{"compound": "ordered LiIn₀.₅Al₀.₅Se₀.₇₅S₁.₂₅", "space_group": "No. 1", "method": "PET-MAD-S 1.6+D3(BJ) (machine-learned potential)", "volume [Å³ per atom]": 22.1}
{"compound": "F₃Ga₄N₃", "space_group": "No. 8", "method": "DFT (PBEsol)", "volume [Å³ per atom]": 11.1}
{"compound": "C₁₄H₂₄Si₂", "space_group": "No. 12", "system": "at 0.5 GPa", "experimental value": "C14H24Si2 (C2/m) at ambient pressure: volume = 10.27 Å³/atom (173 K, diffraction)", "method": "rVV10", "volume [Å³ per atom]": 9.2}
{"compound": "CuNb₄Rh", "space_group": "No. 65", "method": "PET-MAD-S 1.6 (machine-learned potential)", "volume [Å³ per atom]": 16.5}